Computed values

crystal & symmetry & system & theory & result & experiment \\
\hline
AlMn4Si3(3-1-21) surface & R3 & - & r2SCAN & surface energy 1.74 J/m² & - \\
CaMgScN2 & P3m1 & - & r2SCAN & volume 15.8 Å³ per atom & - \\
ZnAlON & R3m & - & Slack's formula on r²SCAN's elastic constants & lattice thermal conductivity at 300 K by Slack's formula 22.7 W/(m K) & - \\
Cd2HgRbTe3 & P42/mnm & - & r2SCAN & volume 37.2 Å³ per atom & - \\
Ir4Si3As & Cmc21 & - & r2SCAN & volume 14.7 Å³ per atom & - \\
pyrochlore Sc2Si2O7 & Fd-3m & - & r²SCAN+rVV10 & shear modulus 168 GPa; Young's modulus 418 GPa & Sc2Si2O7 (beta (type C), C2/m): Young's modulus 229 GPa (ceramic, 300 K, nanoindentation) \\
Ti3VMoC5 & R3m & - & anisotropic Eliashberg theory in r²SCAN & superconducting temperature by anisotropic Eliashberg theory in r2SCAN 7.5 K & - \\
Ga7ScN8 & Cm & - & r²SCANh & calculated band gap with spin-orbit coupling 3.32 eV; density 5.74 g/cm³; energy above competing phases 73 meV/atom & - \\
Tc2Zr & P63/mmc & spin-orbit: if heavy & isotropic Eliashberg theory in r²SCAN & superconducting temperature by isotropic Eliashberg theory 13.0 K & superconducting temperature 7.6 K (C14) \\
Zn3LaCaNaO6 & P212121 & - & r2SCAN & formation energy -2.28 eV per atom & - \\
C11H9BN2F4 & P1 & - & r²SCAN+rVV10 & calculated least direct gap 1.84 eV & - \\
LiTlS & P4/nmm & - & HSE06 & calculated band gap 1.59 eV & - \\
NpWO6 & P4 & - & HSE06, on the structure from r²SCAN+U & electronic permittivity 5.38 & - \\
L12 Au3Ag(110) surface & - & - & r2SCAN & surface energy 1.04 J/m² & - \\
Fe3V & Fm-3m & - & PBEsol & phonon-limited resistivity at 300 K along the best direction 17.45 μΩ cm; mean spin polarisation of a current that phonons alone scatter 23 %; size of the mean spin polarisation of a current that phonons alone scatter 23 %; largest spin polarisation along any direction of a current that phonons alone scatter 23 % & - \\
NbCo2Sb & Fm-3m & - & r2SCAN & formation energy 0.04 eV per atom & - \\